DFT results

ZnBiS (Pnma, #62) was studied in PET-OMat-S (machine-learned potential), where its energy of formation equals -0.23 eV/atom.
Hf4TiCN4 (R3m) was studied in TPSS, where its density of states within about 0.2 eV of the Fermi level equals 0.326 states/eV per atom.
Hf3S4Se2 (P-3m1, #164) ((0001) biaxial strain, ε = -1%) was studied in PBE+D3(BJ), where its energy relative to the unstrained cell equals 2.190 meV/atom and its mean in-plane stress, positive in tension equals -1.411 GPa.
NbGe2Sb (P3m1, #156) was studied in DFT (LDA) (remark: doubtful: it includes the strain energy of another functional's geometry), where its energy of formation equals 0.27 eV/atom.
PdNi3Si4 (Pm) (+1.5% biaxial strain in the (001) plane) was studied in GFN1-xTB (tight binding) (remark: doubtful: it relaxed to a cell whose proportions differ from the given one's by over 8%), where its volume equals 14.5 Å³/atom.
GaAlO3 (R-3c) (on the lattice of InAlO3) was studied in PBE+D3(BJ), where its mean electron mass equals 0.24 m_e.
Within DFT-PBEsol, TiSiO4 (P2, #3) ((001) biaxial strain, ε = -1%) is found to have a calculated smallest direct gap of 4.033 eV.
Within MACE-MPA-0 (machine-learned potential), SnSiC2 (P-4m2, #115) ((110) biaxial strain, ε = -1.5%) (remark: without LO-TO splitting) is found to have a top optical phonon of 651 cm-1.
Experiment gives In0.25Ga0.75N (alloy, wurtzite, P63mc) a band gap of 2.71 eV (film, spectroscopic ellipsometry). InGa3N4 (Pm, #6) was studied in DFT (LDA), where its calculated smallest direct gap equals 0.798 eV.
Within DFT-PBEsol, MgCrO4 (Cmcm) (+2% uniaxial strain along [001]) is found to have a hole mass (harmonic mean over directions) of 2.064 m_e, an energy relative to the unstrained cell of 0.966 meV/atom and a uniaxial stress, positive in tension of 1.576 GPa.
Within RPBE, SiIn (Fm-3m, #225) is found to have a density of states at the Fermi level of 0.514 states/eV per atom and a mean Fermi velocity of 11.98 10⁵ m/s.
Within DFT (LDA), SrCaTe2 (R-3m) is found to have a static permittivity of 11.8.
Within PET-MAD-S 1.6 (machine-learned potential), Ta3W (Cmmm, #65) is found to have an energy of formation of -0.03 eV/atom.
Within WC, Al3PAs2 (P3m1, #156) (lattice fixed to that of Ga3PAs2) is found to have a hole mass (harmonic mean over directions) of 0.265 m_e.
Within PBE+D3(BJ), W3MoTe8 (Pm, #6) (under 8 GPa) is found to have a density of states within about 0.4 eV of the Fermi level of 0.309 states/eV per atom.
Within DFT-PBE, Nb4CN3 (P3m1) (P3m1 order with 12% unlike pairs) is found to have a density of states within about 0.4 eV of the Fermi level of 0.421 states/eV per atom.
Within DFT (LDA), B2 NiGa (Pm-3m) is found to have a density of states within about 0.2 eV of the Fermi level of 0.406 states/eV per atom and a mean Fermi velocity of 7.643 10⁵ m/s.
Within DFT-r2SCAN, Pd6GeSi2 (P-62m, #189) is found to have a density of states within about 0.2 eV of the Fermi level of 0.226 states/eV per atom.
Within DFT-PBEsol, CaFeCoP2 (I-4m2, #119) (lattice fixed to that of CaFeCoAs2) is found to have a density of states within about 0.2 eV of the Fermi level of 0.672 states/eV per atom.
Within HSE06@PBE, Ca2AuN (Fm-3m, #225) is found to have a calculated band gap of 0.94 eV.
Hg5S4Te (I-4m2, #119) was studied in Stillinger-Weber (force field), where its volume equals 26.6 Å³/atom.
Within DFT-PBE, GeSi2O6 (C2, #5) ((100) biaxial strain, ε = +1.5%) is found to have a calculated smallest direct gap of 4.571 eV.
Within SevenNet-l3i5+D3(BJ) (machine-learned potential), InAlO3 (R3m) (+1.6% uniaxial strain along [0001]) is found to have an energy relative to the unstrained cell of 2.095 meV/atom and a uniaxial stress, positive in tension of 3.811 GPa.
tetragonal PbTiO3 (+1.2% uniaxial deformation along [100]) was studied in DFT-PBE, where its energy relative to the unstrained cell equals 0.743 meV/atom and its uniaxial stress, positive in tension equals 1.398 GPa.